Computed values

[G0W0@PBE] Ba₅Nb₄O₁₅ in P3̄m1, no. 164, r²SCAN-relaxed geometry: computed VBM–CBM gap = 4.4 eV; vs lab value: band gap = 3.59 eV (powder, UV-vis diffuse reflectance)
[DD-r2SCANH with spin-orbit coupling] melilite-type Sr₂MgSi₂O₇, r²SCAN-relaxed geometry: computed VBM–CBM gap = 8.4 eV; vs lab value: optical gap = 7.0 eV (roughly, between 10 K and room temperature, from the excitation spectra of Eu²⁺)